First-principles data

* Cl2 Si1 Y2 in R-3m, temperature: 600, bands: hse06, doping: 20: Boltzmann transport with scattering in proportion to the density of states (r²SCAN's bands fitted to HSE06's, with spin-orbit coupling) Seebeck coefficient at 600 K and an electron concentration of 10²⁰ cm⁻³ with a scattering rate proportional to the density of states -222 μV/K, Seebeck coefficient at 600 K and a hole concentration of 10²⁰ cm⁻³ (scattering rate proportional to the DOS) 229 μV/K
* F2 Na2 O5 Ta2 in Cm: hybrid DFT (HSE06) calculated band gap Eg 5.0 eV
* CaMgGa6B2 in P3m1: DFT (r2SCAN) α_sol (flat surface) 18 %, LSPR quality factor −ε′/ε″ (λ = 633 nm) 1.02, reflectance at 633 nm 82 %, visible light transmission (VLT) at 10 nm film thickness 12 %, ΔR between polarizations at 633 nm 11 points
* Bi2 S3 in P-3m1: r²SCAN+D4 mean atomic volume 27 Å3/atom; vs measured: Bi2 S3 (Pnma): volume = 24.91 Å³/atom (diffraction)
* GaTeCl in Pca21: r²SCAN+D4 calculated Kane energy EP of the lowest direct interband transition 0.59 eV
* Ca1 In2 Ni1 in Cmcm: r²SCAN, for the best-conducting or the mean polarisation energy of the lowest-lying plasmon mode for the most conducting or the mean polarization 12.01 eV
* Cl2 Se1 Zn2 in C2: r²SCAN+rVV10 effective mass of electrons 0.31 m0
* Ge2 Ni2 Y1 in I4/mmm: DFT (r2SCAN) magnetic moment per atom 0.0 μB/atom
* Ag2 Nb4 O11 in R3c: DFT (r2SCAN) enthalpy of formation -2.4 eV atom⁻¹
* Al2 Hg1 Te4 in I-4: hybrid DFT (HSE06) mean atomic volume 33 Å3/atom
* Cd1 Cl1 in Cmc21: r²SCAN+rVV10 enthalpy of formation -1.0 eV atom⁻¹
* Br1 F4 Na1 Pb2 in P4/mmm: hybrid DFT (HSE06) calculated lowest direct bandgap 4.12 eV
* CaOsSi in P4/nmm: DFT-PBEsol ρph(300 K) along the most conductive axis 32.33 μΩ·cm, ratio of the largest to the smallest principal resistivity 8.05, ρph(77 K) from Ziman's resistivity formula 7.25 μΩ·cm, temperature coefficient of the phonon-limited resistivity at 300 K 0.37 % per K, electron momentum relaxation time at 300 K (Drude model) 16.3 fs, Drude plasma frequency ωp from PBEsol 2.57 eV
* Ga1 I4 Na1 in Pc: r²SCAN+rVV10 enthalpy of formation -0.8 eV atom⁻¹
* thortveitite (Sc2Si2O7): DFT (r2SCAN) high-frequency dielectric constant 3.33, lowest optical phonon frequency ω_opt(Γ) 139 cm-1, highest Γ-point phonon frequency including LO–TO splitting 1226 cm-1
* Ag1 Cu1 S1 in Cmcm: r²SCAN+rVV10, averaged at 300 K avg. mh* 0.519 m0